Task: estimate the DFT-r2SCAN result for UBN (Cmcm).
Answer: cell volume per atom 11.9 Å3/atom
Measurements on it find a volume of 11.75 Å³/atom (diffraction).

Q: What does DFT-r2SCAN give for HfW4Re3Os2 (P4/mmm)?
A: The cell volume per atom is 15.6 Å3/atom.

Q: What does DFT-PBE give for K2Ag2GeS4 (Fddd)?
A: The cell volume per atom is 26.1 Å3/atom.
As measured, K2Ag2GeS4 (C2/c) has a volume of 24.66 Å³/atom (diffraction).

Q: What does DFT-r2SCAN give for RhBeAl (Pnma, #62)?
A: The cell volume per atom is 11.9 Å3/atom.

Task: estimate the r2SCAN+rVV10 result for CsTlF3 (R-3, #148).
Answer: cell volume per atom 21.2 Å3/atom

Q: What does DFT-r2SCAN give for Na3AgS2 (Ibam, #72)?
A: The cell volume per atom is 23.0 Å3/atom.
Measurements on it find a volume of 23.06 Å³/atom (diffraction).

Task: estimate the DFT-r2SCAN result for Na2NiFeO4 (P-1, #2).
Answer: cell volume per atom 10.2 Å3/atom

Task: estimate the r2SCAN+D3 result for ZnSc2S4 (Fd-3m, #227).
Answer: cell volume per atom 20.3 Å3/atom

Q: What does r2SCAN+rVV10 give for TlCu3S8 (R-3, #148)?
A: The cell volume per atom is 17.5 Å3/atom.

Q: What does DFT-r2SCAN give for MgGeP2 (P41212)?
A: The cell volume per atom is 23.0 Å3/atom.

Q: What does r2SCAN+rVV10 give for Au2InBSe4 (C2/c, #15)?
A: The cell volume per atom is 23.2 Å3/atom.

Q: What does DFT-r2SCAN give for Gd4Mg2Pd3 (Cmmm, #65)?
A: The cell volume per atom is 24.7 Å3/atom.

Task: estimate the r2SCAN+rVV10 result for Li2Cu (Ibam).
Answer: cell volume per atom 16.4 Å3/atom

Task: estimate the DFT-r2SCAN result for GeNBr (Pca2_1, #29).
Answer: cell volume per atom 21.7 Å3/atom

Task: estimate the DFT-r2SCAN result for PbBiSbTe4 (R-3m, #166).
Answer: cell volume per atom 35.2 Å3/atom

Task: estimate the DFT-r2SCAN result for YCoN2 (I-42d, #122).
Answer: cell volume per atom 11.9 Å3/atom

Q: What does DFT-r2SCAN give for CaAuIn (Pnma)?
A: The cell volume per atom is 23.9 Å3/atom.
In the lab, it shows a volume of 23.72 Å³/atom (diffraction).

Task: estimate the DFT-r2SCAN result for Mn3Se4 (P-1, #2).
Answer: cell volume per atom 21.2 Å3/atom

Task: estimate the vdW-DF3-opt2 result for BaCuScSe3 (C2/m, #12).
Answer: cell volume per atom 24.4 Å3/atom

Q: What does DFT-PBE give for Ba2Lu2O4Te (P-1, #2)?
A: The cell volume per atom is 22.5 Å3/atom.

Q: What does DFT-r2SCAN give for W2KrTe4 (P-3m1, #164)?
A: The cell volume per atom is 29.7 Å3/atom.

Task: estimate the DFT-PBE result for KAs4O6I (P6/mmm, #191).
Answer: cell volume per atom 19.9 Å3/atom
In the lab, KAs4O6I (P6/mmm) shows a volume of 18.45 Å³/atom (diffraction).

Q: What does r2SCAN+U give for RbKFe4O8 (P312, #149)?
A: The cell volume per atom is 16.9 Å3/atom.

Q: What does HSE06+D3 give for Hf2Sn2Se5S (Pmn2_1, #31)?
A: The cell volume per atom is 24.8 Å3/atom.

Task: estimate the r2SCAN+rVV10 result for BaSbN (Pnma, #62).
Answer: cell volume per atom 25.5 Å3/atom

Task: estimate the r2SCAN+D4 result for aluminum oxide hydroxide (Cmc2_1, #36).
Answer: cell volume per atom 7.9 Å3/atom
When AlO(OH) (Cmc21) is measured, the volume is 8.16 Å³/atom (diffraction).

Q: What does DFT-r2SCAN give for VFe2Ir3 (C2/m, #12)?
A: The cell volume per atom is 13.4 Å3/atom.

Task: estimate the DFT-r2SCAN result for Hf2Ti4ZnAl (I4/mmm, #139).
Answer: cell volume per atom 17.5 Å3/atom

Task: estimate the DFT-r2SCAN result for Na3Al5O9 (P-3m1, #164).
Answer: cell volume per atom 10.2 Å3/atom

Q: What does r2SCAN+rVV10 give for Cs2ZnSi2As4 (P4_2/mcm, #132)?
A: The cell volume per atom is 26.3 Å3/atom.

Q: What does DFT-r2SCAN give for Co7Ni (P-3m1)?
A: The cell volume per atom is 10.7 Å3/atom.

Q: What does DFT-r2SCAN give for Tm3SiN (Cmcm, #63)?
A: The cell volume per atom is 19.5 Å3/atom.